First-principles data

| formula | space group | system | theory | remark | result | expt. |
|---|---|---|---|---|---|---|
| titanium dioxide (TiO2) | P3_221 | +1.6% strain along the [1-100] axis, no transverse cell relaxation | RPBE | - | calculated Eg 3.41 eV | unstrained TiO2 (phase not stated): band gap = 3.0 eV (298 K) |
| ordered Sn0.5Ge0.5Se | - | nanosheet, uniaxial strain εyy = +1.6%, y in-plane and ⊥ shortest lattice vector | DFT-PBEsol | - | strain energy 0.574 meV atom⁻¹; uniaxial stress (tension positive) 0.297 N/m | - |
| SnGe7SSe7 | Pm | uniaxial [001] strain of +0.75% | optB88-vdW | - | hole conductivity effective mass (directional harmonic mean) 0.397 m_0 | - |
| ordered Ta0.5Nb0.5C | P-6m2 | +0.75% equibiaxial strain in (10-10) | AM05 | - | density of states at the Fermi level 0.806 states/eV per atom; Fermi velocity averaged over the Fermi surface 3.699 10⁵ m/s | - |
| TiSi2O6 | C222 | uniaxial [010] strain of -2.4% | DFT-PBE | - | maximum distance from Ti to its first-shell neighbors 1.810 Å; avg. transverse strain εT 0.782 % | - |
| copper aluminum oxide (CuAlO2) | P4mm | - | DFT-PBE | doubtful: it includes the strain energy of another functional's geometry | formation enthalpy -1.31 eV atom⁻¹ | - |
| Cu2C | Pnnm | - | PET-MAD-S 1.6 (machine-learned potential) | doubtful: it relaxed to a cell whose proportions differ from the given one's by over 8%; without LO-TO splitting | ω_max(Γ) 605 cm-1 | - |
| Hf2ZrS2Se4 | - | sheet, +2% biaxial strain in its plane | HSE06@PBE | - | calculated Eg 1.78 eV | - |
| TlPO3 | P-421c | -0.5% uniaxial strain along [001] | DFT-PBEsol | - | effective mass of electrons 0.57 m_0 | - |
| ZrSiO4 | P321 | - | DFT-PBE | - | calculated direct gap Eg,dir 4.622 eV | - |
| H2PbNi2As2O10 | C2/m | - | DFT-PBE | not the ground state | ⟨dNN⟩ (Ni site, 6-fold coordination) 1.983 Å | - |
| double perovskite cesium sodium scandium chloride | Fm-3m | - | PET-MAD-S 1.6 (machine-learned potential) | - | mean atomic volume 28.9 Å^3/atom | - |
| SrVP2 | Cmce | - | DFT-PBEsol | - | calculated Eg 0.00 eV | - |
| B3P2Sb | P3m1 | - | PET-OMat-S (machine-learned potential) | - | formation enthalpy 0.00 eV atom⁻¹ | - |
| FeVS2Se2 | P-6m2 | lattice parameters set to FeTaS2Se2 values | rVV10 | - | net spin moment 0.36 Bohr magnetons per atom | - |
| trinickel silicide (Ni3Si) | Pm-3m | - | DFT-r2SCAN | doubtful | electronic DOS in a window of about ±0.2 eV centered on the Fermi energy 0.460 states/eV per atom | - |
| CeMg | Pm-3m | uniaxial [001] strain of +1.6% | DFT-PBE | - | mean atomic volume 29.7 Å^3/atom | unstrained CeMg (Pm-3m): volume = 29.61 Å³/atom (diffraction) |
| TaNbO5 | Pmc2_1 | uniaxial [010] strain of +1.5% | DFT-PBE | doubtful | hole conductivity effective mass (directional harmonic mean) 5.385 m_0 | - |
| Mn3Fe3Cd2 | P-6m2 | - | DFT-PBEsol | - | electronic DOS in a window of about ±0.2 eV centered on the Fermi energy 1.262 states/eV per atom; spin polarization ratio near the Fermi energy 45.61 %; largest atomic spin magnetic moment 1.912 Bohr magnetons | - |
| Hf7Fe3B2C6 | P6/mmm | - | DFT-PBE | - | net spin moment 0.08 Bohr magnetons per atom | - |
| magnesium tin nitride (MgSnN2) | R3m | - | DFT-HSE06 | - | calculated direct gap Eg,dir 0.733 eV | MgSnN2 (alloy, Fm-3m): band gap = 2.3 eV |
| zinc germanium nitride (ZnGeN2) | P-6m2 | lattice parameters set to ZnSiN2 values | RPBE+D3 | - | electronic DOS in a window of about ±0.2 eV centered on the Fermi energy 0.284 states/eV per atom; Fermi velocity averaged over the Fermi surface 4.093 10⁵ m/s | - |
| Au3Sb2Sn | Cmmm | - | PET-OMat-S (machine-learned potential) | - | mean atomic volume 23.5 Å^3/atom | - |
| ordered In0.75Ga0.25As | R3m | - | DFT-PBEsol | - | formation enthalpy -0.21 eV atom⁻¹ | - |